Simulation summary

formula & symmetry & functional & remark & result & measured \\
\hline
ScTaMnCo$_{3}$ (10$\bar{1}$4) surface & R3m, rhombohedral & r²SCAN & - & surface energy 2.33 J/m2 & - \\
Mn$_{12}$Tl$_{3}$Al$_{14}$ & P4/mmm, tetragonal & r²SCAN & - & maximum local magnetic moment 3.16 μB; saturation magnetization 0.00 T; magnitude of the spin polarization at the Fermi level 0.00 %; E(lowest non-FM order) − E(FM) -37 meV per magnetic atom & - \\
Mn$_{3}$Si$_{2}$O(PO$_{4}$)$_{6}$ & P$\bar{3}$1c, trigonal & r2SCAN+U & - & maximum local magnetic moment 2.59 μB; saturation magnetization 0.00 T; E(lowest non-FM order) − E(FM) -8 meV per magnetic atom & - \\
Ni$_{2}$CuAl & Fm$\bar{3}$m, cubic & r²SCAN & the magnetic order is undecided & total magnetic moment per atom 0.08 μB per atom & - \\
YNi3 & P3m1 & r²SCAN & the magnetic order is undecided & maximum local magnetic moment 0.54 μB; saturation magnetization 0.13 T; magnitude of the spin polarization at the Fermi level 42 %; E(lowest non-FM order) − E(FM) 3 meV per magnetic atom & YNi3 (R-3m): ordered moment 0.065 μB (for Ni, neutron diffraction), saturation moment per atom 0.03 μB (magnetic measurement) \\
BeB$_{12}$H$_{12}$ & I4/mcm, tetragonal & HSE & - & computed E$_{g}$ 6.66 eV & - \\
Ag$_{5}$CuV$_{2}$O$_{8}$ & P1, triclinic & r²SCAN & - & cell volume per atom 14.0 Å³/atom & - \\
Sr$_{2}$IrTaO$_{6}$ & P6$_{3}$/mmc, hexagonal & r²SCAN & - & ρ 8.15 g/cm³; decomposition energy (negative if stable) 49 meV/atom; E$_{coh}$ per atom 6.19 eV atom⁻¹ & - \\
K$_{4}$O(SO$_{4}$) & P2$_{1}$/m, monoclinic & r2SCAN+rVV10 & - & modulus of elasticity in shear 12 GPa; elastic modulus 31 GPa & - \\
Co$_{2}$Pd$_{2}$Pt & P4/mmm, tetragonal & r²SCAN & - & ρ 12.85 g/cm³; decomposition energy (negative if stable) 15 meV/atom; E$_{coh}$ per atom 4.73 eV atom⁻¹; DOS at the Fermi level 0.70 per eV per atom & - \\
Li$_{2}$PtSi & F$\bar{4}$3m, cubic & HSE & - & computed E$_{g}$ 0.00 eV & - \\
InSb$_{3}$O$_{6}$(PO$_{4}$)$_{2}$ & P1, triclinic & r2SCAN+rVV10 & - & total magnetic moment per atom 0.00 μB per atom & - \\
Ca$_{9}$Nb$_{2}$O$_{9}$ (001) surface & I4/mmm, tetragonal & r²SCAN & - & surface energy 0.75 J/m2 & - \\
KPt$_{2}$Sn (001) surface & Pmmn, orthorhombic & r²SCAN & - & surface energy 0.27 J/m2 & - \\
ScHf3C4 & I4/m & r²SCAN & - & compression modulus 222 GPa & - \\
KInF$_{3}$ & P2$_{1}$/c, monoclinic & r2SCAN+rVV10 & - & computed E$_{g}$ 3.42 eV & - \\